Benchmark for C6H9FO4 (P212121)

Volume: calculated: r2SCAN+D3(BJ) 8.599 Å³/atom; r2SCAN+rVV10 8.46 Å³/atom; HSE06+D3(BJ) 8.982 Å³/atom; rVV10 8.62 Å³/atom; PET-MAD-S 1.6+D3(BJ) (machine-learned potential) 8.635 Å³/atom | experiment: 8.98 Å³/atom (150 K, diffraction)